DFT results

At the PBE level, MgRhGa$_2$ [Fm$\bar{3}$m, #225] shows a mass density of 7.15 g/cc, an energy above the convex hull of competing phases of 137 meV/atom, an E$_{coh}$ per atom of 3.45 eV per atom and an electronic DOS g(E$_F$) of 0.31 per eV per atom. At the r2SCAN level, CsClO3 [R3m] shows a formation enthalpy of -0.83 eV per atom. Experiment gives it a formation enthalpy of -395.8 kJ/mol (single crystal, 298 K). According to PBE, Zr$_3$Ir [Pm$\bar{3}$n, #223] has a mean atomic volume of 19.9 Å³ per atom. Experimentally, Zr3Ir (I-42m) has a volume of 20.59 Å³/atom (diffraction). According to PBE, Tb$_3$BO$_6$ [Cmc2$_1$, #36] has a mean atomic volume of 12.7 Å³ per atom. According to HSE06, MgBe$_2$O$_3$ [Imm2, #44] has a mean atomic volume of 8.2 Å³ per atom. At the PBE level, Rb2BaVI6 [P21/c] shows a formation enthalpy of -1.25 eV per atom. According to HSE06, KAcS$_2$ [R$\bar{3}$m, #166] has a formation enthalpy of -2.09 eV per atom. According to r2SCAN (on a learned potential's structures, which DFT didn't relax again where its forces were small, with any size correction from that potential's own relaxations), LiZnN [F-43m] (ion: Li, by: vacancy, directions: 1) has a Li migration energy E$_m$ (vacancy mechanism) of 1.65 eV. At the r2SCAN+rVV10 level, silver bismuth selenide [P$\bar{3}$m1, #164] shows a mass density of 7.96 g/cc, an energy above the convex hull of competing phases of 27 meV/atom and an E$_{coh}$ per atom of 3.08 eV per atom. When AgBiSe2 (room-temperature phase, hexagonal, P-3m1) is measured, the density is 7.94 g/cm³ (298 K, X-ray). At the r2SCAN level, Li$_4$Cr$_5$O$_{10}$ [R$\bar{3}$m, #166] (remark: the magnetic order is undecided) shows a magnetization M of 0.42 μB/atom. According to r2SCAN, TiVAs [I4/mmm, #139] has a shear modulus of 72 GPa and an elastic modulus of 188 GPa. According to HSE06, Tl2AuInSe4 [I4/mcm] has a theoretical VBM–CBM gap of 0.17 eV. According to r2SCAN, Mg$_2$Al$_2$SbN$_5$ [P2$_1$, #4] has a mass density of 4.04 g/cc, an energy above the convex hull of competing phases of 2 meV/atom and an E$_{coh}$ per atom of 4.68 eV per atom. According to r2SCAN, MgPb$_5$ [P4/mcc, #124] has a mass density of 9.73 g/cc, an energy above the convex hull of competing phases of 68 meV/atom, an E$_{coh}$ per atom of 2.61 eV per atom and an electronic DOS g(E$_F$) of 0.57 per eV per atom. According to r2SCAN, RbLuMg3Se5 [P63mc] has a magnetization M of 0.00 μB/atom. According to HSE06, MgS [F-43m] has a formation enthalpy of -1.57 eV per atom. Experiment gives MgS (Fm-3m) a formation enthalpy of -347 kJ/mol (298 K).